First-principles data

According to MS-PBEl, a Br-on-Se substitution (site 2 of 3) in BaSe₃ [P2₁2₁2, orthorhombic] (sublattice concentration 1/24) has a calculated largest gap near EF of 0.201 eV and a calculated E_LUMO − E_HOMO of 0.000 eV. Measurements on undoped BaSe3 (P-421m) find a band gap of 1.6 eV (powder, optical absorption edge).

According to DFT-HSE06, a neutral Rb vacancy in Rb2Zn3S4 [Ibam] (36-atom cell) has a calculated largest gap near EF of 3.830 eV and a calculated E_LUMO − E_HOMO of 0.000 eV.